Computed values

In experiments on LaNi2Si (R-3m), the volume is 17.63 Å³/atom (293 K, diffraction). With r2SCAN meta-GGA, we obtain for LaNi2Si (R-3m) a volume of 17.3 Å³ per atom.

Calculations on a neutral vacancy on the N sublattice (site 4 of 8) in GeSi2N4 (Pm) (28-atom cell, from the pure elements) with MACE-MPA-0 (machine-learned potential) yield a formation energy of 3.81 eV.

With DFT (PBEsol), we obtain for Sb incorporated on the Si sublattice (site 2 of 2) in HfSnSi2O8 (I-4m2) (1 in 6) a lattice constant a of 6.614 Å, a lattice constant c of 6.167 Å, a mean distance from the doped site to its 4 nearest neighbours of 1.899 Å and a change in volume per atom of 4.845 %.

Calculations on a (001) film of HfTiO4 (about 7 Å thick (on the ordered crystal's own axes), with Te for the outermost O) with TPSS yield an ionization energy of 5.15 eV.

With PBE+D3(BJ), we obtain for ordered Ge0.5Si0.5O2(110) (C222_1) (15.2 Å film) (remark: doubtful: it includes the strain energy of another functional's geometry) a surface energy of 0.97 J/m².

Calculations on O incorporated on the N sublattice in Li4NH (C2/c) (1 in 4) with DFT (PBEsol) (remark: doubtful: it relaxed to a cell whose proportions differ from the given one's by over 8%) yield a substitution energy of -2.46 eV.

Calculations on Al2NP(11-20) (R3m) (5.2 Å film) with r2SCAN meta-GGA yield an electron affinity of 4.25 eV.

With DFT (PBEsol), we obtain for Y substituting for Zr in ZrO2 (P42/nmc) (1 in 8) a lattice constant a of 3.623 Å, a lattice constant c of 5.167 Å, a mean distance from the doped site to its 4 nearest neighbours of 2.272 Å and a change in volume per atom of 1.975 %.